| crystal | space group | case | theory | remark | result | experimental value |
|---|---|---|---|---|---|---|
| rock salt rubidium bromide | Fm-3m | - | r²SCAN | - | hole mass (harmonic mean over directions) 1.531 m_e | - |
| LiSbTe2 | P-3m1 | ε_[0001] = -2%, uniaxial | PBEsol | - | lowest optical phonon at the zone centre (negative if imaginary) 70.82 cm⁻¹ | - |
| ordered ZnSe0.8Te0.2 | Imm2 | - | optB88-vdW | - | electron effective mass 0.08 electron masses | - |
| SiGa | Pm-3m | - | LDA | - | mean Fermi velocity 14.54 10⁵ m/s; energy relative to the I-4m2 structure 138.2 meV/atom | - |
| cubic perovskite lead metastannate | Pm-3m | 7.5 GPa | r²SCAN | - | volume 13.0 Å³ per atom | PbSnO3 (Fd-3m) at ambient pressure: volume = 15.39 Å³/atom (diffraction) |
| Y2ScInN4 | R3m | - | PET-OMat-S (machine-learned potential) | - | volume 13.5 Å³ per atom | - |
| GeSbSe | Pnna | under biaxial strain of -1.5% in the (001) plane | PET-OMAD-S+D3(BJ) (machine-learned potential) | - | volume 26.3 Å³ per atom | - |
| NbMoCN | P3m1 | ε_[1-100] = +2%, uniaxial | PBEsol | - | volume 10.6 Å³ per atom | - |
| Ta2Nb2VN5 | C2/m | - | PBEsol | - | volume 10.2 Å³ per atom | - |
| HfZrSeS3O2 | - | two-dimensional crystal, in-plane strain: +1%, biaxial | HSEsol | doubtful | ionization energy 6.03 eV | - |
| body-centered cubic nickel | - | - | PBE | - | magnetic moment 0.57 μB per atom | Ni (bcc, Im-3m): saturation moment per atom = 0.52 μB (film under 3.5 nm thick on GaAs(001)) |
| molybdenum rhenium sulfide MoReS6 | P4/m | - | r2SCAN+rVV10 | - | formation energy -0.34 eV per atom | - |
| ordered AlSeCl0.5Br0.5 | Pmm2 | - | PBEsol+D3(BJ) | - | theoretical smallest direct gap 1.330 eV | - |
| CsHoCoSe3 | Cmcm | - | PBE | - | volume 30.2 Å³ per atom | - |
| Co-Rh-Al compound Co3RhAl4 | Im-3m | - | PBE | - | lattice constant a 5.793 Å; density 6.622 g/cm³; mean distance to the nearest neighbour 2.508 Å; shortest distance from Al to its first shell of neighbours 2.508 Å; longest distance from Al to its first shell of neighbours 2.508 Å | - |
| Be3HgS2Se2 | R3m | - | PET-OMat-S (machine-learned potential) | - | volume 18.4 Å³ per atom | - |
| AsPSe3 | C2/m | - | HSE06@PBE | - | theoretical band gap 0.69 eV | - |
| ordered Mg0.5Zn0.5O | Pmn21 | ε_[010] = -2%, uniaxial | MACE-MPA-0 (machine-learned potential) | - | volume 12.2 Å³ per atom | - |
| ordered Cd0.5Zn0.5S0.5Se0.5 | P3m1 | under biaxial strain of +2% in the (0001) plane, other dimensions fixed | PET-OMat-S (machine-learned potential) | - | energy relative to the unstrained cell 6.843 meV/atom; mean in-plane stress, positive in tension 2.106 GPa | - |
| B2 LuIr | Pm-3m | - | LAK | doubtful: the k-mesh, or the interpolation on it, may be too coarse | density of states within about 0.2 eV of the Fermi level 0.126 states/eV per atom | - |
| lead bismuth vanadium oxide Pb2BiVO6 | P4/mmm | - | PBEsol | not the ground state | magnetic moment 0.10 μB per atom | - |
| HfSi5N8 | I-4 | same cell size and shape as HfGe5N8 | HSE06@PBE | - | theoretical band gap 3.66 eV | - |
| Hf3SSe5 | R3 | - | r2SCAN+D3(BJ) | - | volume 24.6 Å³ per atom | - |
| L10 NiFe | P4/mmm | - | PBE | - | lattice constant a 2.514 Å; lattice constant c 3.576 Å; density 8.412 g/cm³; mean distance to the nearest neighbour 2.514 Å; shortest distance from Ni to its first shell of neighbours 2.514 Å; longest distance from Ni to its first shell of neighbours 2.522 Å | a = 2.533, c = 3.582 Å (tetrataenite, tetraauricupride type, primitive tetragonal cell, Z=1); NiFe (tetrataenite, P4/mmm): density = 8.28 g/cm³ |